First-principles data

We ran PBEsol on Mn4Al3Zn (#139) and found that its average volume per atom is 13 Å³/atom.

We ran LDA on neutral interstitial nitrogen in Mn6CN2 (#162) (27-atom cell) and found that its density of electronic states g(E) within roughly 0.4 eV on either side of the Fermi level is 0.977 states/eV per atom, its spin polarization near EF is 5.81 %, its net spin magnetic moment per cell is 31.41 μB and its largest atomic spin magnetic moment is 1.907 μB.

When the (001) face of Pt7Ag5 (#12) (6.9 Å film) is calculated with LDA, the density of electronic states g(E) within roughly 0.2 eV on either side of the Fermi level is 0.826 states/eV per atom.

When KCuFCl2 (#140) is calculated with SevenNet-l3i5 (machine-learned potential), the minimum optical phonon frequency ω_min at the Γ point (imaginary modes negative) is -40.63 cm-1.

We ran HSE06 on La8SnSb3Te4 (#166) and found that its density of electronic states g(E) within roughly 0.4 eV on either side of the Fermi level is 0.322 states/eV per atom.

When the (110) face of TiTaNbIr (#216) (8.9 Å film) is calculated with r2SCAN, the average nearest-neighbor distance is 2.669 Å, the slab thickness between the outermost nuclei is 7.076 Å and the minimum distance between any two atoms is 2.596 Å.

When Zn substituting for Au (site 1 of 3) in La2Au4Al3Si (P-4m2) (1 in 16) is calculated with PET-OMat-S (machine-learned potential), the substitution energy is 0.7 eV.

When ZrGa2Al3 (#15) is calculated with r2SCAN, the average volume per atom is 17 Å³/atom.

When the (010) face of SrV2O6 (#12) (3.6 Å film) is calculated with HISS+SOC, the electron affinity is 4.0 eV.

We ran PET-OMat-S (machine-learned potential) on a neutral antimony-on-selenium antisite defect (next to 3 Cu) in CuSnSbSe3 (#11) (24-atom cell, from the pure elements) and found that its ΔEf is 1.1 eV.

We ran r2SCAN on Co2Pt5Ni3 (#12) (remark: doubtful: it includes the strain energy of another functional's geometry) and found that its ΔEf is -0.1 eV atom⁻¹.

We ran HSE06 on Ir substituting for Pt in L12 MnPt3 (Pm-3m) (1 in 24) and found that its density of electronic states g(E) within roughly 0.4 eV on either side of the Fermi level is 0.512 states/eV per atom, its spin polarization near EF is 7.65 % and its largest atomic spin magnetic moment is 4.346 μB.

When LuCuO2 (R-3m) is calculated with WC, the calculated widest band gap in the vicinity of the Fermi level is 2.386 eV and the calculated E_LUMO − E_HOMO is 2.386 eV.

When the (311) face of L12 TiCo3 (#221) (6.4 Å film) is calculated with EV93 (remark: doubtful), the density of electronic states g(E) within roughly 0.2 eV on either side of the Fermi level is 1.077 states/eV per atom, the spin polarization near EF is -60.90 % and the largest atomic spin magnetic moment is 1.699 μB.

When SrSn5Te6 (#12) is calculated with HISS, the calculated minimum direct band gap is 0.840 eV and the direction-averaged hole mass mh (harmonic mean) is 0.109 m0.

When neutral interstitial helium in Ba2Cu2CoO2S2 (#139) (36-atom cell) is calculated with r2SCAN, the largest atomic spin magnetic moment is 2.368 μB.

When lead at the bismuth position in Cs3Bi2Cl9 (#150) (1 in 4) is calculated with HSE06, the calculated widest band gap in the vicinity of the Fermi level is 2.924 eV, the calculated E_LUMO − E_HOMO is 0.656 eV, the net spin magnetic moment per cell is 1 μB and the largest atomic spin magnetic moment is 0.209 μB. As measured, Cs3Bi2Cl9 (Pnma) has an optical gap of 3.28 eV (the energy of the exciton peak, at room temperature, by spectroscopic ellipsometry, on a single crystal).

We ran N12 on a two-dimensional structure of 12H-CdI2 (#164) (1 layer) and found that its electron affinity is 3.6 eV.

When the (11-20) face of EuAl2Ge2 (#164) (4.2 Å film) is calculated with PBEsol, the average nearest-neighbor distance is 2.614 Å, the slab thickness between the outermost nuclei is 2.514 Å and the minimum distance between any two atoms is 2.509 Å.

When the (010) face of Tl5BiTe4 (#12) (9.0 Å film) is calculated with HISS, the calculated band gap Eg is 1.2 eV.

We ran HISS on the (001) surface of RbI3 (Pnma) (14.7 Å film) and found that its IP is 7.0 eV.

When a neutral platinum-on-palladium antisite defect in Sc4Pt2PdAg (#166) (32-atom cell) is calculated with HSE06, the density of electronic states g(E) within roughly 0.4 eV on either side of the Fermi level is 0.492 states/eV per atom.

When the (010) surface of Ag2SiSeTe2 (Cmc21) (3.7 Å film) is calculated with LDA, the electron affinity is 4.0 eV.

We ran HSE12s on Hf3Rh2PdAl3 (#157) and found that its density of electronic states g(E) within roughly 0.4 eV on either side of the Fermi level is 0.371 states/eV per atom.